Calculated properties

Formula; Symmetry; System; Theory; Remark; Result; observed
ZnPdSrGe2; I-4m2; -; SCAN; doubtful: it includes the strain energy of another functional's geometry; ΔH_f -0.62 eV atom⁻¹; -
Cs2ClBr; P4mm; under biaxial strain of -0.5% in the (001) plane; GGA-PBE; doubtful; m_h* (harmonic average over directions) 1.876 m_0; -
BiMg14LiO16; P4/mmm; under biaxial strain of +2% in the (001) plane; PET-OMat-S (machine-learned potential); -; "strain energy 6.455 meV atom⁻¹; ⟨σ_∥⟩ (tension positive) 4.792 GPa"; -
Sn3Sb4; P6_3/m; -; r²SCAN+rVV10; -; calculated energy gap 0.00 eV; -
AlN; F-43m; -2% biaxial strain in the (111) plane; r²SCAN; -; frequency of the lowest Γ-point optical mode (negative values denote imaginary frequencies) 684.2 cm-1; -
Cd4SSe2Te; Cm; -; PET-OMAD-S (machine-learned potential); -; ΔH_f -0.52 eV atom⁻¹; -
NiAs-type BeTe; P6_3/mmc; -; GGA-PBE; -; volume per atom 19.7 Å^3/atom; -
TiHfPb2O6; P4/mmm; -; GGA-PBEsol; -; volume per atom 13.0 Å^3/atom; -
Pb2ZrTiO6; P4mm; -; GGA-PBEsol; -; "ρ_calc 7.968 g/cc; nearest-neighbor distance averaged over all atoms 2.038 angstrom; unit-cell parameter a 5.634 angstrom; cell length c 4.264 angstrom; average Zr-site bond length (6 nearest neighbors) 2.101 angstrom"; -
Mo3W2NbC6; P3m1; uniaxially strained by +1.5% along [11-20]; r²SCAN; -; "unit-cell parameter a 2.933 angstrom; cell length c 17.01 angstrom; ρ_calc 10.64 g/cc; nearest-neighbor distance averaged over all atoms 2.192 angstrom; smallest first-neighbour distance of molybdenum 2.164 angstrom; maximum distance from Mo to its first-shell neighbors 2.230 angstrom"; -
Ti2TaCo6Al3; Pmm2; +1.5% biaxial strain in the (001) plane, other dimensions held; optB86b-vdW; -; magnetic moment 0.05 Bohr magnetons per atom; -
SbBr3; P6_3; -; PET-MAD-S 1.6+D3(BJ) (machine-learned potential); -; volume per atom 36.1 Å^3/atom; SbBr3 (P212121): volume 34.39 Å³/atom (diffraction)
SbAlPAs; P3m1; -; HSE; -; calculated energy gap 0.00 eV; -
TaSiGe2; R3m; -; GGA-PBE; -; "mean density of states in a window of roughly ±0.2 eV centred on E_F 0.645 states/eV per atom; ⟨v_F⟩ 2.892 10⁵ m/s"; -
Ga4PAs3; Amm2; under biaxial strain of +1.5% in the (001) plane; PET-OMat-S (machine-learned potential); -; "strain energy 3.355 meV atom⁻¹; ⟨σ_∥⟩ (tension positive) 1.520 GPa"; -
In2SbI; P6_3mc; -; PBE+D3(BJ); without LO-TO splitting; highest Γ-point phonon frequency 181 cm-1; -
quartz-type GeO2; -; -; r²SCAN; -; calculated direct gap E_g,dir 3.931 eV; band gap 6.6 eV (hexagonal, quartz type)
Ba3CaO8; R-3; -; GGA-PBE; -; m_h* (harmonic average over directions) 1.357 m_0; -
CuAgI2; R-3m; -; PET-OMat-S (machine-learned potential); -; volume per atom 26.1 Å^3/atom; -
Hf3CN2; C2/m; C2/m ordered phase, 44% dissimilar pairs; PET-OMAD-S (machine-learned potential); -; ΔH_f -1.69 eV atom⁻¹; -
HfGeO4; I4_1/a; uniaxially strained by -1% along [100]; RPBE; -; calculated energy gap 4.13 eV; -
Ta2S3Se; P3m1; -; DFT-LDA; -; ΔH_f -1.14 eV atom⁻¹; -
C15 Ir2Ca; -; -; GGA-PBEsol; without LO-TO splitting; highest Γ-point phonon frequency 238 cm-1; -
BiAl2As; P-4m2; -; DFT-LDA; -; "elastic stiffness coefficient c44 39.24 GPa; VRH Poisson's ratio 0.274; polycrystalline longitudinal sound velocity 4.335 km/s; aggregate shear-wave velocity V_S 2.420 km/s; Debye temperature Θ_D from the average sound velocity 268.0 K"; -